| Formula | Space group | System | Functional | Remark | Result | experiment |
|---|---|---|---|---|---|---|
| AuGaSeTe | P4/mmm | - | GGA-PBEsol | doubtful | density of states within about 0.2 eV of the Fermi level 0.646 states/eV per atom | - |
| GeSi3 | P3m1 | +1.2% biaxial strain in the (0001) plane | GGA-PBE | - | energy relative to the unstrained cell 3.774 meV/atom; mean in-plane stress, positive in tension 2.382 GPa | - |
| ZrSnSi2O8 | Immm | - | GGA-PBEsol | - | density 5.382 g/cm³; mean distance to the nearest neighbour 1.845 Å; lattice constant a 5.887 Å; lattice constant b 6.360 Å; lattice constant c 6.495 Å; mean distance from the Zr site to its 6 nearest neighbours 2.060 Å | - |
| ZrNbO4 | P4/mmm | - | r²SCAN | - | density of states within about 0.2 eV of the Fermi level 0.752 states/eV per atom | - |
| SnSi2O6 | C222 | -2.4% uniaxial strain along [010] | GGA-PBEsol | - | lattice constant a 5.228 Å; lattice constant b 9.324 Å; lattice constant c 5.949 Å; density 3.102 g/cm³; mean distance to the nearest neighbour 1.653 Å; shortest distance from Si to its first shell of neighbours 1.615 Å | - |
| Sc3YB2N6 | Cm | - | GGA-PBEsol | - | hole mass (harmonic mean over directions) 1.500 m_e | - |
| Sn2CGe | P-4m2 | - | GGA-PBEsol | without LO-TO splitting | highest zone-center phonon 474 cm-1 | - |
| In4Al2P3Sb3 | P3m1 | - | GGA-PBE | - | volume 29 Å³/atom | - |
| D022 TiAl3 | I4/mmm | at 6 GPa | GGA-PBEsol | - | lattice constant a 3.755 Å; lattice constant c 8.412 Å; density 3.606 g/cm³; mean distance to the nearest neighbour 2.656 Å; shortest distance from Ti to its first shell of neighbours 2.656 Å; longest distance from Ti to its first shell of neighbours 2.819 Å | TiAl3 (I4/mmm) at ambient pressure: a = 3.854, c = 8.584 Å (diffraction); TiAl3 (I4/mmm) at ambient pressure: density = 3.4 g/cm³ |
| PtPdGa2 | P4/mmm | on the lattice of PtNiGa2 | PET-OMat-S (machine-learned potential) | - | lowest optical phonon at the zone centre (negative if imaginary) 70.91 cm⁻¹ | - |
| BiSbS3 | - | 2D sheet | HSE06@PBE | - | calculated smallest direct gap 1.744 eV | - |
| Fe2RuPd2Ni3 | Pmm2 | - | GGA-PBE | - | magnetic moment 1.2 μB/atom | - |
| CdO | - | 2D sheet, -1.2% biaxial strain in its plane | PBE+D3(BJ) | - | electron affinity 3.7 eV | - |
| Ge2SbInTe5 | P3m1 | P3m1 order with 30% unlike pairs | r²SCAN | - | density of states within about 0.4 eV of the Fermi level 0.240 states/eV per atom | - |
| SbAlSe2Te | - | 2D sheet | GGA-PBE | doubtful | electron affinity 4.3 eV | - |
| TiTa | P-6m2 | - | GGA-PBEsol | - | formation energy 0.2 eV/atom | - |
| ScTaIn2 | Cmmm | - | PET-OMat-S (machine-learned potential) | - | formation energy -0.1 eV/atom | - |
| Ga5P3As2 | R3m | - | r²SCAN | doubtful: it includes the strain energy of another functional's geometry | formation energy -0.5 eV/atom | - |
| H3OCl | - | 2D sheet | GGA-PBE | - | height between the outermost atoms 2.726 Å; lattice constant a 4.749 Å; lattice constant b 6.156 Å; mean distance from the Cl site to its 3 nearest neighbours 1.901 Å | - |
| NbNiSi | F-43m | -1.5% biaxial strain in the (111) plane | LDA | - | volume 14 Å³/atom | - |
| Al2BiBr | Cm | - | PBE+D3(BJ) | doubtful: the gap is so narrow that the bands may be inverted | electron effective mass 0.21 m_e | - |
| Al4TeSe2S | P3m1 | - | PBE+D3(BJ) | - | elastic constant C13 9.82 GPa; elastic constant C33 35.05 GPa; elastic constant C44 9.33 GPa | - |
| GaSc3O6 | R3 | +1% biaxial strain in the (0001) plane | optB88-vdW | - | volume 11 Å³/atom | - |
| Co2Ni2GeSi3 | Pm | - | r²SCAN | - | density of states within about 0.2 eV of the Fermi level 0.345 states/eV per atom | - |